Computed values

Al4Cu2Ru (Cmmm, #65) / DFT (LDA) / formation energy: -0.41 eV per atom
YGe2 (I4_1/amd, #141) / DFT (PBEsol) / formation energy: -0.60 eV per atom
rock-salt gallium monotelluride, under an applied pressure of 6 GPa / DFT (LDA) / volume: 22.2 Å³ per atom [observed: GaTe (C2/m) at ambient pressure: volume = 29.94 Å³/atom (diffraction)]
SnPb3SeSTe2 (Cm, #8) / DFT (r2SCAN) / energy per atom referenced to the Pm-ordered phase with 40% unlike pairs: -2.144 meV atom⁻¹